Simulation summary

At the r²SCAN+rVV10 level, NiSn in P6/mmm shows a volume of 17 Å³/atom. As measured, NiSn (P63/mmc) has a volume of 18.18 Å³/atom (diffraction).